crystal & symmetry & case & method & remark & result & experimental value \\
\hline
K2AuBr2Cl2 & Cmmm & - & HSE06 & doubtful: a missing or small moment may come from starting with too little spin, or none & theoretical electronic band gap 0.0 eV & - \\
tetragonal scheelite bismuth orthovanadate & I4₁/a, No. 88 & uniaxial [001] strain of +2% & r2SCAN+D3(BJ) & - & E(ε) − E(0) 1.964 meV atom⁻¹; uniaxial stress σ (positive in tension) 2.475 GPa & - \\
BaNaMg₂In₂ & P3̄m1, No. 164 & - & HSE06 & - & lowest optical-branch frequency at the BZ center (negative for an imaginary mode) 54.23 1/cm & - \\
Ca₂Ti₂SnSiO₁₀ & C2, No. 5 & - & r²SCAN & - & atomic volume 12 Å³/atom & - \\
Ca3Al2S6 & R3 & - & PET-OMAD-S (machine-learned potential) & - & K0 25 GPa & - \\
CaGe₂O₅ & P1̄, No. 2 & - & PBEsol & - & atomic volume 11 Å³/atom & volume 11.35 Å³/atom (diffraction) \\
SiP & R3m & - & PBEsol0 & doubtful: it includes the strain energy of another functional's geometry & energy relative to the R3̄m phase -0.65 meV atom⁻¹ & - \\
Mg₂PdH₄ & I4/mmm, No. 139 & - & PET-MAD-S 1.6 (machine-learned potential) & without LO-TO splitting & highest phonon wavenumber at q = 0 (without LO–TO splitting) 2075 1/cm & - \\